First-principles data

According to MACE-MPA-0+D3(BJ) (machine-learned potential), Y2AsPO8 (I-4m2) has a volume of 12.8 Å^3/atom.

According to PBEsol, HfWFe2 intermetallic (P4/mmm) has a volume of 14.0 Å^3/atom.

At the PBE+D3(BJ) level, Ta2MoReS4Te4 (Pm) shows a volume of 21.1 Å^3/atom.

As measured, NbS (P-6m2) has a volume of 15.55 Å³/atom (diffraction). According to PET-OMat-S (machine-learned potential), niobium monosulfide (NbS) (P-6m2) has a volume of 15.8 Å^3/atom.

According to MACE-MPA-0 (machine-learned potential), ZrGe3O8 (P2/m) has a volume of 10.6 Å^3/atom.

At the PET-OMat-S (machine-learned potential) level, beta-NaFeO2-type magnesium silicon nitride shows a volume of 10.9 Å^3/atom.

According to PBEsol, GeSiCSn (P3m1) has a volume of 18.3 Å^3/atom.

Measurements on NiTiO3 (R-3) find a volume of 10.08 Å³/atom (diffraction). At the PBEsol level, ilmenite NiTiO3 (R-3) (remark: not the ground state) shows a volume of 9.8 Å^3/atom.